DFT results

crystal  symmetry  system  experimental value  functional  remark  result
B1 hafnium nitride  -  -  -  r2SCAN+SOC  -  D(E) averaged from about 0.2 eV below to about 0.2 eV above E$_{F}$ 0.288 states/eV per atom; average v$_{F}$ 11.05 10⁵ m/s
YbBaPBr  R3m  under uniaxial strain of -3.6% in the [0001] direction  -  PBE  -  mean ε$_{trans}$ 0.932 %
VNb$_{3}$TaN$_{5}$  Cm  biaxially strained by -3.6% in the (001) plane  -  PBE  -  D(E) averaged from about 0.2 eV below to about 0.2 eV above E$_{F}$ 0.140 states/eV per atom
antiperovskite AlMn$_{3}$N  -  -  -  PET-OMat-S (machine-learned potential)  -  formation enthalpy -0.41 eV per atom
chalcostibite-type copper antimony diselenide  -  biaxially strained by +1.5% in the (001) plane  -  r2SCAN  -  harmonic average of the effective mass of holes over crystal directions 1.405 m_e; strain-induced change in total energy 2.639 meV atom⁻¹; avg. in-plane stress (+ = tension) 1.188 GPa
wurtzite BeO  P63mc  -3% uniaxial strain along [0001]  unstrained BeO (bromellite, P63mc): highest zone-centre phonon 1097 cm⁻¹ (Raman)  PBEsol  without LO-TO splitting  highest optical phonon frequency at Γ 882 cm⁻¹
InAl3P4  Pm  at 0.5 GPa  -  PBEsol  -  mean atomic volume 21.4 Å³ per atom
GaSc$_{2}$N$_{3}$  P$\bar{3}$m1  biaxially strained by +1.2% in the (0001) plane  -  LAK  -  conduction-band effective mass 0.46 m_e
2H-tin disulfide  -  biaxially strained by +1% in the (0001) plane  -  LDA  -  lowest ω$_{opt}$(Γ) (< 0 if imaginary) 200.6 cm⁻¹
diamond-cubic germanium  -  -  volume 22.63 Å³/atom (diffraction)  LDA  -  mean atomic volume 22.8 Å³ per atom
iron oxychloride (FeOCl)  P2/c  -  -  PBE  -  net magnetization 0.00 Bohr magnetons per atom
cubic perovskite strontium zirconate  -  -  -  GW (G0W0 from PBE)  -  theoretical smallest direct gap 5.222 eV
CoNaF$_{4}$  Cmmm  biaxially strained by -1.5% in the (001) plane  -  SCAN  -  net magnetization 0.67 Bohr magnetons per atom
potassium cadmium fluoride (KCdF$_{3}$)  Pm$\bar{3}$m  at the lattice parameters of KMnF$_{3}$  -  PBEsol  -  K$_{0}$ 126 GPa
SnCuNi$_{2}$  P3m1  -  -  PBE  -  theoretical E$_{g}$ 0.00 eV
VZrHfSe$_{6}$  -  atomically thin sheet, +0.5% in-plane biaxial strain  -  PBEsol  -  net magnetization 0.22 Bohr magnetons per atom
SnSi7C4Ge4  P3m1  -0.8% biaxial strain in the (0001) plane  -  PBEsol  -  D(E) averaged from about 0.4 eV below to about 0.4 eV above E$_{F}$ 0.164 states/eV per atom; strain-induced change in total energy 1.208 meV atom⁻¹; avg. in-plane stress (+ = tension) -1.338 GPa
rock-salt indium phosphide  -  -  InP (F-43m): density 4.787 g/cm³ (300 K)  PBEsol  -  ρ$_{calc}$ 5.950 g/cm^3; mean NN distance 2.730 angstrom; lattice parameter a 5.460 angstrom; closest interatomic contact involving indium 2.730 angstrom
cadmium pyrotantalate (Cd$_{2}$Ta$_{2}$O$_{7}$)  Fd$\bar{3}$m  -  -  r2SCAN  doubtful: it includes the strain energy of another functional's geometry  formation enthalpy -2.52 eV per atom
cubic perovskite Rh$_{3}$YB  -  -  a = 4.165 Å (300 K, powder X-ray diffraction)  PBEsol  -  lattice parameter a 4.149 angstrom; ρ$_{calc}$ 9.494 g/cm^3; mean NN distance 2.247 angstrom
WMo3S8  P-6m2  -  -  rVV10  -  ρ$_{calc}$ 5.432 g/cm^3; mean NN distance 2.436 angstrom; lattice parameter a 3.214 angstrom; c 24.87 angstrom; average nearest-neighbor distance at the 3-coordinate S site 2.436 angstrom
AuMg$_{6}$Sb  Amm2  at the lattice parameters of Mg$_{6}$CuSb  -  PBEsol  -  D(E) averaged from about 0.2 eV below to about 0.2 eV above E$_{F}$ 0.328 states/eV per atom
Zn$_{2}$CdMg$_{3}$Se$_{6}$  P3m1  -  -  PBE  -  lowest ω$_{opt}$(Γ) (< 0 if imaginary) 26.15 cm⁻¹
ordered Ga$_{2}$Se$_{1.5}$Te$_{1.5}$  C2/m  -  -  r2SCAN+rVV10  -  D(E) averaged from about 0.2 eV below to about 0.2 eV above E$_{F}$ 0.261 states/eV per atom